Simulation summary

| formula | space group | case | experiment | functional | remark | result |
|---|---|---|---|---|---|---|
| In4AlSb3P2 | Cm | under biaxial strain of +1% in the (001) plane | - | DFT-PBEsol | - | theoretical bandgap 0.00 eV |
| ZnS (zinc sulphide) | P63mc | under uniaxial strain of +1% in the [1-100] direction | - | DFT-PBEsol | - | lowest zone-centre optic mode frequency (negative when imaginary) 17.51 cm⁻¹ |
| Au2ZnSiSe4 | I-4 | - | - | DFT-r2SCAN | without LO-TO splitting | highest optical phonon frequency at Γ 377 cm⁻¹ |
| B19 VPt | - | - | VPt (P4/mmm): volume 14.08 Å³/atom (diffraction) | DFT (LDA) | - | average volume per atom 13.5 Å3/atom |
| CoAuIn3 | P3m1 | - | - | MACE-MPA-0 (machine-learned potential) | - | isotropic shear modulus μ (Hill approximation) 34.05 GPa; aggregate Young's modulus Y (VRH) 90.22 GPa; elastic stiffness coefficient c11 124.6 GPa; elastic stiffness coefficient c12 67.15 GPa; elastic stiffness coefficient c13 57.34 GPa; elastic stiffness coefficient c33 162.4 GPa |
| Ga2SnS | I-42d | - | - | GW (G0W0 from HSE06) | - | theoretical bandgap 1.05 eV |
| PdNiCuIn | I-4m2 | - | - | DFT-PBEsol | - | DOS within ~0.2 eV of E_F 0.326 states/eV per atom; mean Fermi speed 7.806 10⁵ m/s; isotropic shear modulus μ (Hill approximation) 52.49 GPa; aggregate Young's modulus Y (VRH) 142.2 GPa; elastic stiffness coefficient c11 201.9 GPa; elastic stiffness coefficient c12 138.7 GPa |
| BaZn2InSn | I-4m2 | - | - | DFT-PBEsol | - | theoretical bandgap 0.00 eV |